GaAl2PAs2 (P3m1) was studied in GW (G₀W₀@LDA), where its calculated minimum direct band gap equals 1.957 eV.
In the lab, Mo0.5W0.5Se2 (monolayer, P63/mmc) shows an optical gap of 1.65 eV (monolayer, 12 K, photoluminescence). WMoSe4 (P-6m2) (-1% biaxial strain in the (0001) plane) was studied in LDA, where its calculated band gap equals 0.79 eV.
CuZr (Pm-3m) was studied in SCAN (remark: doubtful: it includes the strain energy of another functional's geometry), where its energy relative to the Cm phase equals 45.25 meV/atom.
Within PET-OMAD-S+D3(BJ) (machine-learned potential), In8Se7S (Pm) is found to have a bulk modulus of 36 GPa.
AlB2-type NbB2 was studied in r2SCAN (remark: without LO-TO splitting), where its top zone-centre optical mode equals 797 cm⁻¹.
Re3Co3Pt2 (P-6m2) was studied in LDA, where its ΔE_f equals -0.04 eV/atom.
NaZnAs (P4/nmm) (+1.5% isotropic strain within the (001) plane) was studied in LDA (remark: without LO-TO splitting), where its top zone-centre optical mode equals 242 cm⁻¹.
SnSi2O6 (C222) was studied in PBE (remark: doubtful), where its hole effective mass m_h* harmonically averaged over directions equals 2.012 m₀.